PBEsol predicts that Ba2GeSe4 (space group P21/m, No. 11) ((100) biaxial strain, ε_∥ = +3%, ε_⊥ = 0) has a calculated smallest direct gap of 1.394 eV.

r²SCAN gives Mg2Sc2Pt3 (space group R-3m, No. 166) ((0001) plane strained biaxially by +3%) a density of states within about 0.2 eV of the Fermi level of 0.549 states/eV per atom, an energy relative to the unstrained cell of 19.69 meV/atom and a mean in-plane stress, positive in tension of 5.594 GPa.

r²SCAN gives Ba3SrGe2O6 (space group P-3m1, No. 164) ((10-10) plane strained biaxially by +2%) a hole mass (harmonic mean over directions) of 1.005 m_e, an energy relative to the unstrained cell of 4.807 meV/atom and a mean in-plane stress, positive in tension of 2.111 GPa.

r²SCAN predicts that Co6Ag2FeNi (space group Amm2, No. 38) has a formation energy of 0.1 eV/atom.

PBEsol predicts that Mo2WPt6Cu3 (space group Cmmm, No. 65) ((001) plane strained biaxially by +1%) has a density of states within about 0.4 eV of the Fermi level of 0.544 states/eV per atom, an energy relative to the unstrained cell of 2.911 meV/atom and a mean in-plane stress, positive in tension of 3.049 GPa.

PBEsol gives Al5PtCo2 (space group I4/mmm, No. 139) a density of states within about 0.2 eV of the Fermi level of 0.509 states/eV per atom, a shear modulus (Hill average) of 58.95 GPa, a Young's modulus (Hill average) of 157.3 GPa, an elastic constant C11 of 268.8 GPa, an elastic constant C12 of 85.77 GPa and an elastic constant C13 of 143.1 GPa.

PBEsol gives Cs2NaIrCl6 (space group Fm-3m, No. 225) a calculated band gap of 1.5 eV.

PBEsol gives FeCoCl3I (space group P1, No. 1) a formation energy of -0.5 eV/atom.

LDA (VWN) gives Ti4CuAl (space group P4/mmm, No. 123) ((110) plane strained biaxially by -0.75%) a density of states within about 0.2 eV of the Fermi level of 0.905 states/eV per atom.

rVV10 predicts that Co3CuIn4 (space group P3m1, No. 156) has a formation energy of 0.4 eV/atom.

EAM (force field) gives FeCoPdNi (space group P2/m, No. 10) ((001) plane strained biaxially by +0.5%) an energy relative to the unstrained cell of 0.566 meV/atom and a mean in-plane stress, positive in tension of 1.446 GPa.

r²SCAN predicts that Cs2RbKCd4P4 (space group C2/m) has a calculated band gap of 0.7 eV.

rev-vdW-DF2 gives Te2O2SeS (space group Pm, No. 6) (remark: doubtful: it relaxed to a cell whose proportions differ from the given one's by over 8%) a mean electron effective mass of 0.24 m_e.

HSE06 predicts that Cd2Be4Se3Te3 (space group P3m1, No. 156) ((0001) plane strained biaxially by +2.4%) has a lattice constant a of 4.112 Å, a lattice constant c of 19.93 Å, a density of 5.011 g/cm³, a mean distance to the nearest neighbour of 2.397 Å, a shortest distance from Cd to its first shell of neighbours of 2.610 Å and a longest distance from Cd to its first shell of neighbours of 2.781 Å.

r²SCAN gives ZrCuAl (space group Imma, No. 74) a volume of 16 Å³/atom.

HSE06 gives ScRhGaAl4 (space group P4/mmm, No. 123) a bulk modulus of 108 GPa.

LDA gives a free-standing 2D crystal of TiSn3Se8 a work function of 5.8 eV.

DD-RSH-CAM+SOC gives GeO2 (space group C2/m, No. 12) (+1% axial strain in the [001] direction) a calculated smallest direct gap of 9.422 eV. Experimentally, unstrained GeO2 (rutile, P42/mnm) has a band gap of 4.68 eV (10 K, optical absorption).

r²SCAN+D3(BJ) predicts that Al2SeS (space group P21/m, No. 11) has a calculated smallest direct gap of 2.267 eV.

HSE06+D3(BJ) predicts that Na2Sc2SbCl5 (space group I4/mmm, No. 139) (at a pressure of 1 GPa) has a calculated smallest direct gap of 0.440 eV.

PBEsol gives Li3AgLu4Se8 (space group P-3m1) a mean electron effective mass of 0.40 m_e.

r²SCAN gives Ti2VIr2CoAl2 (space group I-4, No. 82) a volume of 14 Å³/atom.

r²SCAN predicts that IrCo2Cu2Al (space group Imm2) has a volume of 13 Å³/atom.

optB88-vdW gives LuBiC3N6 (space group R3, No. 146) ((0001) biaxial strain, ε_∥ = +2%, ε_⊥ = 0) a calculated band gap of 2.8 eV.